compound & symmetry & case & observed & functional & calculated lowest direct bandgap [eV] \\
\hline
MgZnO2 & P3m1 & (11-20) surface, 8.2 Å film & MgZnO2 (alloy, P63mc): band gap = 4.5 eV (film) & LDA & 1.933 \\